Calculated properties

## Pt6CrW (space group Pmm2)
HSE12s results
calculated energy band gap: 0.0 eV

## Sn6S5 (space group C2/m), +1.6% uniaxial strain along [001]
DFT (r2SCAN) results
DOS near E_F (about ±0.4 eV): 0.272 states/eV per atom
E(ε) − E(0): 0.668 meV per atom
longitudinal stress in uniaxial tension (+) or compression (−): 0.482 GPa

## alpha-WLa2O6, -0.75% biaxial strain in the (001) plane
r2SCAN+rVV10 results
CBM effective mass: 1.46 mₑ

## Co3CuAl2 (space group P3m1)
v2-sregTM results
calculated energy band gap: 0.0 eV

## Mn3Zr5 (space group P4/mmm)
SCAN+rVV10 results
formation energy: 0.0 eV/atom

## UAsTe (space group P4/nmm)
WC results
magnetization M: 0.7 Bohr magnetons per atom
experiment: UAsTe (I4/mmm): saturation moment per atom = 0.43 μB (magnetization)

## Au3InSbBi (space group P21/m)
MACE-MPA-0 (machine-learned potential) results
minimum optical phonon frequency ω_min at the Γ point (imaginary modes negative): 20.28 1/cm

## Ga3In2NSb4 (space group R3m)
WC results
DOS near E_F (about ±0.2 eV): 0.210 states/eV per atom

## CoNa2S2 (space group Ibam)
hybrid DFT (HSE06) results
remark: doubtful: it relaxed to a cell whose proportions differ from the given one's by over 8%
formation energy: -1.1 eV/atom

## Bi2InS4I (space group C2/m), +3% biaxial strain in the (001) plane
PET-MAD-S 1.6 (machine-learned potential) results
cell volume per atom: 28 A^3/atom

## GeBiSbTe4, sheet
optB88-vdW results
m_h* (harmonic average over directions): 0.487 mₑ

## AgRh3Ir2 (space group P3m1), +1.5% uniaxial strain along [0001], other dimensions held
SCAN+rVV10 results
DOS near E_F (about ±0.2 eV): 1.113 states/eV per atom
E(ε) − E(0): 3.558 meV per atom
longitudinal stress in uniaxial tension (+) or compression (−): 5.812 GPa